First-principles data

Compound & Space group & System & Functional & Remark & Magnetic moment [μB/atom] & experiment \\
\hline
Fe1 Ni4 Pd1 & C2/m & (100) surface plane, t$_{film}$ = 3.8 Å & PBEsol & - & 1.1 & - \\
Co1 Pt5 & P$\bar{6}$2m & (10$\bar{1}$0) surface plane, t$_{film}$ = 12.3 Å & r2SCAN & - & 0.7 & - \\
AuCoF6 & P-1 & - & PBEsol & - & 0.5 & - \\
GdNi4Si & Cmmm & - & r2SCAN & - & 1.2 & saturation moment per atom = 1.2 μB (powder, 5 K, magnetisation in 50 kOe) \\
Cr5 Mn1 & - & (100)-cut slab, ~13 Å thick ({100} of the parent cubic lattice) & LDA & doubtful: the run may have ended in a false, metastable or unconverged electronic or spin state & 0.0 & - \\
vanadyl difluoride & Imm2 & - & BEEF-vdW & - & 0.2 & - \\
Gd2 Mg3 Ni2 & Cmmm & - & PBEsol & - & 2.1 & - \\
yttrium orthochromite & Pnma & (001) surface plane, t$_{film}$ = 7.8 Å & PBEsol & not the ground state & 0.6 & - \\
Cu5 Ni1 & P$\bar{3}$m1 & (11$\bar{2}$0) surface plane, t$_{film}$ = 7.5 Å & WC & - & 0.1 & - \\
CmCl3 & P63/m & (0001) surface, 4.1 Å film & HISS & - & 1.8 & - \\
MoCo2Pt & I-4m2 & - & r2SCAN & - & 0.7 & - \\
Br1 Cl5 Rb2 Ru1 & I4mm & - & WC & - & 0.2 & - \\
Fe1 Zn2 & I4/mmm & (110) surface plane, t$_{film}$ = 5.5 Å & r2SCAN & - & 0.9 & - \\
Bi1 Se2 Ti1 & P$\bar{6}$m2 & (11$\bar{2}$0) surface plane, t$_{film}$ = 3.5 Å & HSE06 & doubtful & 0.3 & - \\
Cu1 Ni5 & P$\bar{6}$m2 & (11$\bar{2}$0) surface plane, t$_{film}$ = 6.1 Å & HSE06 & - & 0.7 & - \\
Eu1 Fe1 O3 & Pnma & (100) surface plane, t$_{film}$ = 8.0 Å & HSE06 & not the ground state; doubtful: the result may owe much to the strain of another method's geometry & 2.2 & - \\
Ge1 Ti1 V1 & P4/nmm & (001) surface plane, t$_{film}$ = 14.0 Å & r2SCAN & - & 0.2 & - \\
KIrF6 & R-3m & (11-20) surface, 15.2 Å film & r2SCAN+rVV10 & - & 0.2 & - \\
Fe1 Ga6 Y2 & - & (111)-cut slab, thickness ≈ 15 Å, indices referred to the ordered cell & LDA & - & 0.2 & - \\
Fe1 I1 O6 Rb1 & P312 & - & r2SCAN & - & 0.2 & - \\
Pd5Ni7 & - & (100) film, about 12 Å thick ({10-12} on the underlying hexagonal axes), with Fe for the outermost Pd & HSE06 & - & 0.9 & - \\
Mn1 Pt2 Zn8 & Immm & (001) surface plane, t$_{film}$ = 10.5 Å & r2SCAN & not the ground state & 0.3 & - \\
ErCu2In & Fm-3m & (110) surface, 9.2 Å film & PBEsol & - & 0.6 & - \\
I1 N1 U1 & P4/nmm & - & rVV10 & - & 0.7 & - \\